DFT results

With vdW-DF-cx, we obtain for monoclinic S3SnTl2 (C2/m) a mean atomic volume of 26.7 Å³/atom. Experimentally, it has a volume of 27.15 Å³/atom (diffraction). Calculations on tetragonal O2Zr with r2SCAN0 yield a mean atomic volume of 11.1 Å³/atom. Measurements on it find a volume of 11.16 Å³/atom (diffraction). Calculations on rhombohedral Ir3La (R-3m) with vdW-DF3-opt2 yield a mean atomic volume of 18.5 Å³/atom. With vdW-DF2, we obtain for Mn3O4 (I41/amd) a mean atomic volume of 11.9 Å³/atom. When it is measured, the volume is 11.21 Å³/atom (diffraction). Calculations on tetragonal La3Si2 (P4/mbm) with rev-vdW-DF2 yield a mean atomic volume of 27.4 Å³/atom. With MS2, we obtain for A15 Cr3Si a mean atomic volume of 11.2 Å³/atom. In the lab, it shows a volume of 11.81 Å³/atom (diffraction). With RPBE, we obtain for rhombohedral CrCuO2 (R-3m) a mean atomic volume of 11.4 Å³/atom. In the lab, CrCuO2 (R-3m) shows a volume of 10.91 Å³/atom (diffraction). Calculations on hexagonal CW with r2SCAN+D4 yield a mean atomic volume of 10.4 Å³/atom. In experiments on it, the volume is 10.38 Å³/atom (300 K, diffraction).